First-principles data

compound; space group; theory; volume [Å³ per atom]; experiment
barium cadmium oxide Ba5CdO6; Pmmm; GGA-PBEsol; 19.3; -
α′-Ag3In; Pm-3m; GGA-PBE; 19.0; volume 17.79 Å³/atom (diffraction)
hafnium zirconium selenide Hf3ZrSe8; C2/m; r2SCAN+D3(BJ); 25.2; -
TiHfSiGe; Pmmm; PET-OMat-S (machine-learned potential); 17.0; -
tin germanide SnGe; R-3m; PET-OMat-S (machine-learned potential); 30.4; -
Al3GaSb4; P-43m; GGA-PBEsol; 29.2; -
intermetallic NiFe; C2/m; MACE-MPA-0 (machine-learned potential); 11.4; NiFe (P4/mmm): volume 11.49 Å³/atom (diffraction)
antimony telluride; R-3m; PBE+D3(BJ); 31.4; volume 31.24 Å³/atom (diffraction)
CGeSi6; P3m1; GGA-PBE; 18.3; -
ScAlO3; R3c; SevenNet-l3i5 (machine-learned potential); 10.0; ScAlO3 (Pnma): volume 9.30 Å³/atom (293 K, diffraction)
Li2Sb2Se3S; P1; PET-OMat-S (machine-learned potential); 24.1; -
titanium tantalum silicide TiTaSi4; C2/m; GGA-PBEsol; 14.4; -
BAlAsSb; R3m; MACE-MPA-0 (machine-learned potential); 21.0; -
vulcanite copper monotelluride; Pmmn; rev-vdW-DF2; 22.5; volume 21.37 Å³/atom (diffraction)
manganese iron chloride MnFeCl4; C2/m; DFT-LDA; 19.6; -
SnGeBi4S8; C2/m; rVV10; 25.9; -
intermetallic GaAlBi2; P3m1; r²SCAN; 32.2; -
Ga2AlAs3; P3m1; GGA-PBE; 23.8; -
corundum-type V2O3; R-3c; GGA-PBE; 9.8; volume 9.88 Å³/atom (diffraction)
magnesium zinc oxide Mg3ZnO4; Pm-3m; r²SCAN; 9.4; -
Sn2ZrHfSi4O16; P-4m2; MACE-MPA-0 (machine-learned potential); 11.1; -
palladium nickel iridium silicide Pd2Ni5IrSi8; Cm; r²SCAN; 13.0; -
D022-Ga3Ti; -; MACE-MPA-0 (machine-learned potential); 15.6; volume 15.75 Å³/atom (diffraction)
intermetallic EuAl4; I4/mmm; GGA-PBE; 21.1; -